Computed values

CuAu-ordered GaP0.5As0.5 (ε_biax = -0.5% in the (001) plane) was studied in DFT (PBE), where its lattice constant a equals 3.957 Å, its lattice constant c equals 5.647 Å, its density equals 4.608 g/cm³, its mean distance to the nearest neighbour equals 2.416 Å, its shortest distance from P to its first shell of neighbours equals 2.401 Å and its longest distance from P to its first shell of neighbours equals 2.401 Å.
Within DFT (PBEsol), AgCu2Al (P3m1) (at 7.5 GPa) is found to have a density of states within about 0.4 eV of the Fermi level of 0.253 states/eV per atom.
Within DFT-LDA, MgPbSe2 (R-3m) is found to have a volume of 24.1 Å³ per atom.
Within DFT (PBE), TiGeSi (F222) (-3% uniaxial strain along [100]) is found to have a density of states within about 0.2 eV of the Fermi level of 0.380 states/eV per atom.
ordered Sn0.125Ge0.875 (Cm) was studied in DFT (PBEsol), where its lattice constant a equals 15.16 Å, its lattice constant b equals 4.080 Å, its lattice constant c equals 7.064 Å, its density equals 5.381 g/cm³, its mean distance to the nearest neighbour equals 2.478 Å and its β of the conventional cell equals 117.7 °.
Within PET-OMat-S (machine-learned potential), GaCl2 (gallium dichloride) (Pnna) (ε_biax = +3% in the (001) plane) is found to have a volume of 33.2 Å³ per atom. As measured, unstrained GaCl2 (Pnna) has a volume of 27.92 Å³/atom (diffraction).
Within MS2, SiIn (I-4m2) is found to have a density of states within about 0.2 eV of the Fermi level of 0.438 states/eV per atom and a mean Fermi velocity of 10.57 10⁵ m/s.
Within DFT-LDA, alpha-zirconium is found to have a density of states within about 0.2 eV of the Fermi level of 1.134 states/eV per atom.
Within DFT (PBE), RbDyCoTe3 (Cmcm) is found to have a volume of 34.6 Å³ per atom.
Within DFT (PBEsol), wurtzite Si0.5Ge0.5 ((10-10) plane strained biaxially by +2.4%, remaining dimensions unchanged) is found to have a mean distance to the nearest neighbour of 2.424 Å, a shortest distance from Si to its first shell of neighbours of 2.424 Å and a longest distance from Si to its first shell of neighbours of 2.469 Å.
Within DFT (PBE), SrFeNO2 (P4/mmm) is found to have a lattice constant a of 3.996 Å, a lattice constant c of 3.593 Å, a density of 5.483 g/cm³ and a mean distance to the nearest neighbour of 2.055 Å.
Within DFT (PBE), Ir2GeSi (P21) (-1.5% biaxial strain in the (001) plane) (remark: doubtful) is found to have a density of states within about 0.2 eV of the Fermi level of 0.117 states/eV per atom.
Within DFT (PBEsol), Au4InBi (R3) is found to have a volume of 20.3 Å³ per atom.
KLaSn2O6 (P4/mmm) (+3% uniaxial strain along [001]) was studied in HSE06@PBE, where its calculated smallest direct gap equals 3.430 eV.
Within rev-vdW-DF2, h-BN (P63/mmc) (+1.5% uniaxial strain along [0001]) is found to have a lowest optical phonon at the zone centre (negative if imaginary) of 31.73 cm⁻¹.
Within r2SCAN meta-GGA, Ti4MoAl3 (Cm) (-2% biaxial strain in the (100) plane) is found to have an energy relative to the unstrained cell of 9.616 meV/atom and a mean in-plane stress, positive in tension of -4.308 GPa.